ErCuO$_2$ (R$\bar{3}$m, rhombohedral) | r²SCANh | static dielectric constant: 9.7
CdZn$_4$O$_5$ (Cmc2$_1$, orthorhombic) | r²SCAN | static dielectric constant: 9.9
In$_4$SnSe$_4$ (Pa$\bar{3}$, cubic) | r²SCAN+rVV10 | static dielectric constant: 13.2
Li2ZrWO6 (R3) | r²SCAN | static dielectric constant: 36.8
ScB$_3$O$_6$ (C2, monoclinic) | r²SCAN | static dielectric constant: 6.9
monoclinic lanthanum tantalate | r²SCAN | static dielectric constant: 62.4; vs observed: static permittivity = 21.2 (monoclinic P21/c, ceramic, 300 K, infrared reflectivity fit)
Sr$_3$Nd$_4$O$_9$ (Cc, monoclinic) | r²SCAN0 | static dielectric constant: 20.7
lithium cadmium borate (P$\bar{1}$, triclinic) | r²SCANh | static dielectric constant: 7.3
La$_2$Si$_3$O$_9$ (P6$_3$/m, hexagonal) | r²SCAN0 | static dielectric constant: 8.5
Li11TiBi5 (Cm) | r²SCAN | static dielectric constant: 18.8
La3MoO6 (R-3) | r²SCAN+U, with HSE06's ε∞ | static dielectric constant: 15.0
MgFeVMo$_3$O$_{14}$ (P2$_1$, monoclinic) | r²SCAN+U, with HSE06's ε∞ | static dielectric constant: 8.9
AgGaGeSe$_4$ (I$\bar{4}$, tetragonal) | r²SCANh | static dielectric constant: 9.6
β-Ga2Se3 (Cc) | r²SCANh | static dielectric constant: 10.0
SbP$_3$O$_9$ (Cc, monoclinic) | r²SCAN | static dielectric constant: 8.8
SrZrO3 (Pnma) | HSE | static dielectric constant: 35.7; vs observed: static permittivity = 32 (orthorhombic perovskite, 300 K, parallel-plate capacitance)